Computed values

Hf3TiCN3 [I4mm] by MACE-MPA-0 (machine-learned potential) => G_H 179.1 GPa, Young's modulus E in the Hill approximation 444.9 GPa, elastic stiffness constant C11 574.1 GPa, elastic stiffness constant C12 156.9 GPa, elastic stiffness constant C13 147.6 GPa, elastic stiffness constant C33 536.3 GPa
AgLiS [Pnma, no. 62] by PET-OMAD-S (machine-learned potential) => G_H 11.88 GPa, Young's modulus E in the Hill approximation 30.30 GPa, highest Gamma-point phonon wavenumber of the calculated cell 398.6 cm⁻¹, Hill-averaged Poisson ratio 0.275, speed of sound (longitudinal, polycrystalline) 2.898 km s⁻¹, v_t (polycrystal) 1.614 km s⁻¹
BaSrNb2O6 [P4/mmm, no. 123] by MACE-MPA-0 (machine-learned potential) => G_H 72.53 GPa, Young's modulus E in the Hill approximation 189.4 GPa, elastic stiffness constant C11 310.0 GPa, elastic stiffness constant C12 90.98 GPa, elastic stiffness constant C13 88.87 GPa, elastic stiffness constant C33 307.7 GPa
wurtzite gallium(III) antimonide [P63mc, no. 186] by PBE => G_H 27.96 GPa, Young's modulus E in the Hill approximation 69.46 GPa, elastic stiffness constant C11 85.15 GPa, elastic stiffness constant C12 28.23 GPa, elastic stiffness constant C13 19.40 GPa, elastic stiffness constant C33 99.49 GPa; vs experiment: GaSb (F-43m): shear modulus 34.2 GPa (isotropic average of measured elastic constants); GaSb (cubic, F-43m): Young's modulus 76 GPa (298 K)
SnSiO4 [I-4, no. 82] by optB88-vdW => G_H 10.10 GPa, Young's modulus E in the Hill approximation 26.84 GPa, elastic stiffness constant C11 46.10 GPa, elastic stiffness constant C12 5.39 GPa, elastic stiffness constant C13 25.59 GPa
Y4As2Se3 [P-6m2] by PET-MAD-S 1.6+D3(BJ) (machine-learned potential) => G_H 26.70 GPa, Young's modulus E in the Hill approximation 70.33 GPa, elastic stiffness constant C11 114.7 GPa, elastic stiffness constant C12 62.99 GPa, elastic stiffness constant C13 25.43 GPa, elastic stiffness constant C33 122.5 GPa
HgZnF4 [Cmmm, no. 65] by SevenNet-0 (machine-learned potential) => G_H 15.88 GPa, Young's modulus E in the Hill approximation 44.86 GPa
Hg8S7Se [P3m1, no. 156] by Stillinger-Weber (force field) => G_H 23.43 GPa, Young's modulus E in the Hill approximation 62.87 GPa, elastic stiffness constant C11 99.29 GPa, elastic stiffness constant C12 52.14 GPa, elastic stiffness constant C13 47.15 GPa, elastic stiffness constant C33 103.8 GPa
KLaHf2O6 [Pmm2, no. 25] by MACE-MPA-0+D3(BJ) (machine-learned potential) => G_H 83.84 GPa, Young's modulus E in the Hill approximation 212.9 GPa, Hill-averaged Poisson ratio 0.269, speed of sound (longitudinal, polycrystalline) 5.930 km s⁻¹, v_t (polycrystal) 3.331 km s⁻¹, elastic Debye temperature θ_D 459.3 K
AlSr2VO6 [P4/mmm] by PET-MAD-S 1.6 (machine-learned potential) => G_H 123.8 GPa, Young's modulus E in the Hill approximation 302.2 GPa, elastic stiffness constant C11 326.1 GPa, elastic stiffness constant C12 111.3 GPa, elastic stiffness constant C13 116.7 GPa, elastic stiffness constant C33 280.6 GPa
PtMg2 [Fm-3m, no. 225] by PET-OMat-S (machine-learned potential) => G_H 19.63 GPa, Young's modulus E in the Hill approximation 54.12 GPa, elastic stiffness constant C11 104.9 GPa, elastic stiffness constant C12 58.81 GPa, elastic stiffness constant C44 17.63 GPa
fluorite-type PtGa2 [Fm-3m] by PET-OMat-S (machine-learned potential) => G_H 19.67 GPa, Young's modulus E in the Hill approximation 55.11 GPa, elastic stiffness constant C11 114.2 GPa, elastic stiffness constant C12 81.93 GPa, elastic stiffness constant C44 22.45 GPa, Hill-averaged Poisson ratio 0.401
silicon diarsenide (SiAs2) [Pa-3, no. 205], on the lattice of SiP2 by PET-OMAD-S (machine-learned potential) => G_H 76.61 GPa, Young's modulus E in the Hill approximation 203.3 GPa, elastic stiffness constant C11 287.5 GPa, elastic stiffness constant C12 149.3 GPa, elastic stiffness constant C44 82.09 GPa, Hill-averaged Poisson ratio 0.327
Ga4Al3P3As4 [R3m, no. 160] by PET-MAD-S 1.6 (machine-learned potential) => G_H 43.04 GPa, Young's modulus E in the Hill approximation 107.3 GPa, elastic stiffness constant C11 136.2 GPa, elastic stiffness constant C12 41.90 GPa, elastic stiffness constant C13 33.50 GPa, elastic stiffness constant C33 146.1 GPa
In2AlP3 [I-4m2, no. 119] by r2SCAN => G_H 39.44 GPa, Young's modulus E in the Hill approximation 100.8 GPa, elastic stiffness constant C11 137.5 GPa, elastic stiffness constant C12 32.11 GPa, elastic stiffness constant C13 58.00 GPa
Pd2LiAg3H4 [Amm2, no. 38] by PET-OMat-S (machine-learned potential) => G_H 19.07 GPa, Young's modulus E in the Hill approximation 52.90 GPa
HfZr2TaN4 [P3m1, no. 156] by PET-OMAD-S (machine-learned potential) => G_H 145.5 GPa, Young's modulus E in the Hill approximation 366.2 GPa, elastic stiffness constant C11 460.1 GPa, elastic stiffness constant C12 151.8 GPa, elastic stiffness constant C13 149.4 GPa, elastic stiffness constant C33 450.0 GPa
IrSnO4 [Cmmm, no. 65] by MACE-MPA-0 (machine-learned potential) => G_H 83.13 GPa, Young's modulus E in the Hill approximation 218.3 GPa
In6GaAs7 [R3m, no. 160] by PET-MAD-S 1.6 (machine-learned potential) => G_H 25.65 GPa, Young's modulus E in the Hill approximation 66.82 GPa, elastic stiffness constant C11 95.64 GPa, elastic stiffness constant C12 39.42 GPa, elastic stiffness constant C13 32.43 GPa, elastic stiffness constant C33 107.3 GPa
Sr2CoVO6 [P4/mmm] by PET-OMat-S (machine-learned potential) => G_H 78.10 GPa, Young's modulus E in the Hill approximation 193.5 GPa, elastic stiffness constant C11 234.7 GPa, elastic stiffness constant C12 109.7 GPa, elastic stiffness constant C13 77.44 GPa, elastic stiffness constant C33 151.2 GPa
Ba2LaNbO6 [C2/m, no. 12] by r2SCAN+rVV10 => G_H 42.68 GPa, Young's modulus E in the Hill approximation 115.7 GPa, Hill-averaged Poisson ratio 0.355, speed of sound (longitudinal, polycrystalline) 5.516 km s⁻¹, v_t (polycrystal) 2.615 km s⁻¹
LaScSi2O7 [C2, no. 5] by MACE-MPA-0 (machine-learned potential) => G_H 57.00 GPa, Young's modulus E in the Hill approximation 149.6 GPa, Hill-averaged Poisson ratio 0.312, speed of sound (longitudinal, polycrystalline) 7.166 km s⁻¹, v_t (polycrystal) 3.743 km s⁻¹, elastic Debye temperature θ_D 529.4 K
rock-salt tin(II) sulfide [Fm-3m, no. 225], on the lattice of PbS by r2SCAN => G_H 29.30 GPa, Young's modulus E in the Hill approximation 71.30 GPa, elastic stiffness constant C11 100.2 GPa, elastic stiffness constant C12 12.86 GPa, elastic stiffness constant C44 22.31 GPa, Hill-averaged Poisson ratio 0.217; vs experiment: unstrained SnS (Pnma): shear modulus 23.11 GPa (polycrystal, 97% dense, ultrasonic speeds), Young's modulus 39.6 GPa (ultrasonic pulse echo), Poisson's ratio 0.37 (ultrasonic pulse echo)
MnCo7 [Cmm2, no. 35] by PET-OMat-S (machine-learned potential) => G_H 93.95 GPa, Young's modulus E in the Hill approximation 214.6 GPa, Hill-averaged Poisson ratio 0.142, speed of sound (longitudinal, polycrystalline) 5.026 km s⁻¹, v_t (polycrystal) 3.245 km s⁻¹, elastic Debye temperature θ_D 478.6 K